With PBEsol, we obtain for Sr2CuF8 (space group C2/m) (on the lattice of Ca2CuF8) a maximum local spin moment of 0.529 μ_B.
With PBEsol, we obtain for Y2CoCuO6 (space group R-3) (remark: doubtful) a maximum local spin moment of 0.704 μ_B.
With HSE06, we obtain for FeVP2O8F2 (space group P-1, no. 2) a maximum local spin moment of 4.314 μ_B.
With DD-r²SCANH, we obtain for Ba2GdSbO6 (space group Fm-3m) a maximum local spin moment of 6.795 μ_B.
Calculations on Be2IrZnO6 (space group R-3, no. 148) with r²SCAN yield a maximum local spin moment of 1.512 μ_B.
With TM, we obtain for Ba2VO3H (space group Immm, no. 71) (at 6 GPa) a maximum local spin moment of 1.584 μ_B.
Calculations on Rb2MnCl6 (space group Fm-3m) (spins up-up-down-down) with HSE06+SOC yield a maximum local spin moment of 3.259 μ_B and a largest orbital moment magnitude on any atom of 0.003 μ_B.
With OFR2, we obtain for UTi2O6 (space group C2/m) a maximum local spin moment of 1.662 μ_B.
With r²SCAN, we obtain for gadolinium oxychloride (space group P4/nmm, no. 129) (+3% uniaxial strain along [001]) a maximum local spin moment of 6.754 μ_B, an E(ε) − E(0) of 1.797 meV/atom and a σ (uniaxial, tension positive) of 1.174 GPa.
With PBEsol, we obtain for U3ReO12 (space group Im-3m, no. 229) a maximum local spin moment of 0.273 μ_B.
With TASK, we obtain for Sr2ReCdO6 (space group Fm-3m, no. 225) a maximum local spin moment of 0.916 μ_B.
When BaMnSb2 (I4/mmm) is measured, the ordered moment is 3.95 μB (for Mn, at 4 K, by neutron diffraction, on a single crystal). Calculations on BaMnSb2 (space group P4/nmm, no. 129) (on the lattice of SrMnSb2) with EV93 yield a maximum local spin moment of 3.818 μ_B.
With DD-r²SCANH, we obtain for KCrS2O8 (space group P-3, no. 147) a maximum local spin moment of 2.883 μ_B.
With WC, we obtain for CsK2MnO4 (space group I-42m, no. 121) a maximum local spin moment of 1.574 μ_B.
When unstrained Ba3NiNb2O9 (P-3m1) is measured, the ordered moment is 1.81 μB (for Ni, 2 K, neutron powder diffraction). Calculations on barium nickel niobate (space group P-3m1, no. 164) (-2.25% uniaxial strain along [11-20], other dimensions held) with r²SCAN yield a maximum local spin moment of 1.679 μ_B, an E(ε) − E(0) of 6.537 meV/atom and a σ (uniaxial, tension positive) of -6.583 GPa.
With r²SCAN, we obtain for Cu3SeF8 (space group C222, no. 21) a maximum local spin moment of 0.360 μ_B.
With HSE06, we obtain for CsTiS2 (space group R3m) a maximum local spin moment of 0.890 μ_B.
With HSE06, we obtain for Rb2CuCrCl6 (space group P-3m1, no. 164) (spins parallel) a maximum local spin moment of 2.737 μ_B.
With BEEF-vdW, we obtain for MnS6F2 (space group C2/m, no. 12) (spins alternating (110) planes) a maximum local spin moment of 4.508 μ_B.
Calculations on Au2CoGeS4 (space group Pmn21, no. 31) (spins ferromagnetic) with r²SCAN yield a maximum local spin moment of 2.366 μ_B.
With CAM-B3LYP, we obtain for Li2PbMnCl6 (space group P-1, no. 2) (spins 120° spiral) a maximum local spin moment of 4.537 μ_B and an energy difference ΔE with respect to the FM-initialised solution of -0.598 meV per Mn atom.
With r²SCAN+rVV10, we obtain for VPtS3Se (space group Pm, no. 6) a maximum local spin moment of 1.250 μ_B and a median photon energy of the optical transitions of 2.468 eV.
Calculations on ZnCoS2 (space group P-4m2, no. 115) (on the lattice of ZnCoSe2) with TASK yield a maximum local spin moment of 2.414 μ_B.
With HSE06, we obtain for CeVO4 (space group C2/c) (on the lattice of CeNbO4) a maximum local spin moment of 0.936 μ_B.